* ordered Sr0.5Ca0.5Sn0.5Ge0.5Se2 (P2/m): r2SCAN average volume per atom 27.2 Å3/atom
* ordered MgGeAs1.5P0.5 (C2): MACE-MPA-0 (machine-learned potential) polycrystalline shear modulus in the Voigt-Reuss-Hill approximation 20.76 GPa, polycrystalline Young's modulus (Hill) 55.76 GPa, Poisson's ratio (Hill) 0.343, isotropic aggregate VP 4.796 km s⁻¹, transverse acoustic velocity vT in polycrystalline form 2.344 km s⁻¹, elastic Debye temperature θD 269.2 K
* Pt3AlNi4 (Pmm2): HSE06 electronic density of states near the Fermi level (within about 0.2 eV) 0.289 states/eV per atom, spin polarization near EF -19.78 %, maximum site-projected spin moment 1.177 μ_B
* W2Ru7Co (P3m1): v2-sregTM electronic density of states near the Fermi level (within about 0.2 eV) 0.892 states/eV per atom, spin polarization near EF -2.66 %, maximum site-projected spin moment 0.891 μ_B
* Ca3Sc2HfO9 (P-3m1): rMS-RPBEl (remark: doubtful: it includes the strain energy of another functional's geometry) formation energy from the elements -2.72 eV atom⁻¹
* AgCuAl2S4 (I-42m), +0.5% biaxial strain in the (001) plane: PBEsol calculated electronic band gap 1.26 eV
* β-magnesium molybdate (C2/m), -1.5% biaxial strain in the (001) plane: PET-OMAD-S (machine-learned potential) ΔE vs. the undeformed cell 3.230 meV/atom, average in-plane stress (σxx + σyy)/2 (tensile > 0) -2.607 GPa
* Ba2Sc2O5 (P21/c): r2SCAN median photon energy hν for optical transitions 8.348 eV
* Ba3InO4F (I4/mcm): SevenNet-l3i5 (machine-learned potential) (remark: without LO-TO splitting) ω_max(Γ) 577 cm^-1
* bismuth arsenate (I41/amd): PBEsol elastic Debye temperature θD 319.1 K
* Gd2S3-type scandium oxide (Pnma): r2SCAN calculated direct band gap 2.875 eV; vs measured: Sc2O3 (Ia-3): band gap = 6.0 eV (approximate)
* La2Ni3MnGa4 (P-4m2): LDA electronic density of states near the Fermi level (within about 0.2 eV) 0.822 states/eV per atom, spin polarization near EF 2.38 %, maximum site-projected spin moment 2.705 μ_B
* CePt4In (F-43m), +1% biaxial strain in the (001) plane: r2SCAN+SOC calculated electronic band gap 0.00 eV; vs measured: unstrained CePt4In (cubic, F-43m): band gap = 0 eV (a metal, no gap)
* CsKTi2O12I2 (C2), +2.4% biaxial strain in the (001) plane: mBEEF calculated direct band gap 2.559 eV
* ScZn3AlO6 (R3m): r2SCAN unit-cell parameter a 3.222 Å, c 41.21 Å, crystal density 4.895 g/cm³, ⟨dNN⟩ 1.946 Å, minimum first-shell coordination distance d_min of Al 1.860 Å, d_max from Al to its first coordination shell 1.887 Å
* ordered TaTiS3Te0.5Se0.5 (Cm): PET-OMAD-S (machine-learned potential) lowest optical phonon frequency at Γ (imaginary shown as negative) 84.84 cm^-1
* V2Hf2O7 (C2/m): LDA total magnetic moment per atom 0.36 μB per atom
* Ba2Mg2Sb3 (C2/m), +1% uniaxial strain along [001]: PBEsol (remark: doubtful: the gap is so narrow that the bands may be inverted) hole effective mass mh* harmonically averaged over directions 0.383 m_0
* ordered ZrSe0.25S1.25Te0.5 (P1): v2-sregTM (remark: doubtful: the gap is so narrow that the bands may be crossed or inverted) calculated electronic band gap 0.04 eV
* C26H8Br2F14N2O4 (P-1), at 1 GPa: r2SCAN+D3(BJ) calculated direct band gap 1.914 eV
* Ba2CdTe3 (Pnma): r2SCAN formation energy from the elements -1.59 eV atom⁻¹
* half-Heusler ErNiSb (F-43m): PBEsol total magnetic moment per atom 0.95 μB per atom
* Nb5WCo4 (P4/mmm): optB86b-vdW electronic density of states near the Fermi level (within about 0.2 eV) 1.128 states/eV per atom
* Fe3CoPt2Ni2 (Pmmm), +0.75% uniaxial strain along [100]: EAM (force field) ΔE vs. the undeformed cell 0.149 meV/atom, uniaxial stress (+ tensile, − compressive) 0.539 GPa
* Cd3GeTe4 (Pm-3m): r2SCAN crystal density 6.882 g/cm³, ⟨dNN⟩ 3.028 Å, unit-cell parameter a 6.056 Å, Ge-site bond length averaged over the 6 nearest neighbours 3.028 Å
* Ba3Ti2O7 (Imm2): r2SCAN (remark: doubtful) hole effective mass mh* harmonically averaged over directions 6.165 m_0
* HfZn3AlGa2 (C2/c): r2SCAN crystal density 7.243 g/cm³, ⟨dNN⟩ 2.746 Å, unit-cell parameter a 9.948 Å, lattice constant b 5.493 Å, c 9.595 Å, β (conventional cell) 108.9 degrees
* perovskite magnesium metagermanate (Pnma): rigid-ion Morse (force field) (remark: without LO-TO splitting) ω_max(Γ) 914 cm^-1; vs measured: MgGeO3 (R-3): highest zone-centre phonon = 719 cm⁻¹ (powder, 293 K, Raman spectroscopy)
* Sc5Ge3 (P63/mcm), -3% biaxial strain in the (0001) plane: r2SCAN (remark: doubtful) ΔE vs. the undeformed cell 29.80 meV/atom
* W2Ru3Ni (Cm), -2.4% biaxial strain in the (100) plane: HSE06 calculated electronic band gap 0.00 eV
* Ba2CoZnN (P4/mmm): SCAN+rVV10 average volume per atom 23.3 Å3/atom
* C6H8N10O10 (P-1), -0.5% biaxial strain in the (001) plane: r2SCAN+D4 calculated electronic band gap 2.69 eV